Computed values

We ran DFT-r2SCAN on Na2MgNb4O8 (P2/m) and found that its formation energy is -2.59 eV/atom.
We ran r2SCAN+rVV10 on CsY₅Ni₄Bi₄Te₂ (P3̄m1, trigonal) and found that its magnetic moment is 0.00 μB/atom.
When Bi2Se3 (C2/m) is calculated with r2SCAN+rVV10, the magnetic moment is 0.00 μB/atom.
We ran DFT-r2SCAN on B₇C₂N₇ (Cm, monoclinic) and found that its formation energy is -1.15 eV/atom.
We ran DFT-r2SCAN on BaGe₄O₉ (barium tetragermanate) (P6̄c2, hexagonal) and found that its volume is 14.2 Å³/atom. In the lab, BaGe4O9 (P3) shows a volume of 13.17 Å³/atom (diffraction).
When Ca5Mn2N6 (Pm) is calculated with DFT-r2SCAN, the magnetic moment is 0.00 μB/atom.
When OsTeSe (P2₁3, cubic) is calculated with LAK, the calculated excess of the least direct gap over the band gap in LAK is 0.17 eV.
When Ca₂Cd₂As₂Te (R3̄m, rhombohedral) is calculated with HSE06+D3, the volume is 25.0 Å³/atom.
When Sn₂(CN₂)₃ (R3c, rhombohedral) is calculated with DFT-r2SCAN, the magnetic moment is 0.00 μB/atom.
We ran DFT-r2SCAN on Hf₂NiPt₅ (Amm2, orthorhombic) and found that its magnetic moment is 0.00 μB/atom.
We ran r2SCAN+D4 on UO₂(SeO₃) (uranyl selenite) (P2₁/m, monoclinic) and found that its shear modulus is 24 GPa and its Young's modulus is 57 GPa.
We ran r2SCAN+rVV10 on Ra₂InSb₂F (P4₂/mcm, tetragonal) and found that its calculated band gap is 1.16 eV.